Computed values

1. Fe2Pt3Ni3 [P-4m2]: PBE cell parameter a 3.733 Å, c lattice constant 7.560 Å, mass per unit volume 13.76 g/cm^3, avg. NN distance rNN 2.609 Å
2. ordered W0.5Mo0.5Se2 [No. 187], +1.5% biaxial strain in the (0001) plane: PBE+D3(BJ) cell parameter a 3.329 Å, c lattice constant 12.68 Å, mass per unit volume 8.127 g/cm^3, avg. NN distance rNN 2.542 Å, minimum first-shell distance around Se 2.538 Å, distance from selenium to the furthest atom in its first coordination sphere 2.545 Å
3. BiSbSe3 [No. 160]: PBE+D3(BJ) cell parameter a 4.085 Å, c lattice constant 28.23 Å, mass per unit volume 6.932 g/cm^3, avg. NN distance rNN 2.865 Å, minimum first-shell distance around Se 2.810 Å, distance from selenium to the furthest atom in its first coordination sphere 3.058 Å
4. L12 Ru3Nb [No. 221], at 7.5 GPa: PBEsol cell parameter a 3.817 Å, mass per unit volume 11.83 g/cm^3, avg. NN distance rNN 2.699 Å, minimum first-shell distance around Ru 2.699 Å, distance from ruthenium to the furthest atom in its first coordination sphere 2.699 Å, relative change in volume ΔV/V0 -2.395 %
5. calcite-type SrCO3 [R-3c], -3% uniaxial strain along [1-100]: r2SCAN cell parameter a 5.120 Å, c lattice constant 18.65 Å, mass per unit volume 3.407 g/cm^3, avg. NN distance rNN 1.535 Å, minimum first-shell distance around C 1.292 Å, distance from carbon to the furthest atom in its first coordination sphere 1.292 Å [experiment: unstrained SrCO3 (Pnma): density 3.7 g/cm³ (288 to 298 K)]
6. Pd2CsF5 [No. 74], +1.5% biaxial strain in the (001) plane: PBE cell parameter a 6.472 Å, unit-cell edge length b 8.219 Å, c lattice constant 11.21 Å, mass per unit volume 4.909 g/cm^3, avg. NN distance rNN 2.210 Å, minimum first-shell distance around Cs 3.160 Å [experiment: Pd2CsF5 (Imma): a = 6.473, b = 7.853, c = 10.718 Å (diffraction, on the paper's own axes)]
7. Mn2NbP12 [No. 15]: PBE cell parameter a 16.11 Å, unit-cell edge length b 5.790 Å, c lattice constant 10.69 Å, lattice parameter β (conventional cell) 115.7 degrees
8. PdNi3 [No. 225], at 2.5 GPa: PBE cell parameter a 5.777 Å, mass per unit volume 9.733 g/cm^3, avg. NN distance rNN 2.501 Å, minimum first-shell distance around Ni 2.501 Å, distance from nickel to the furthest atom in its first coordination sphere 2.501 Å, relative change in volume ΔV/V0 -1.358 %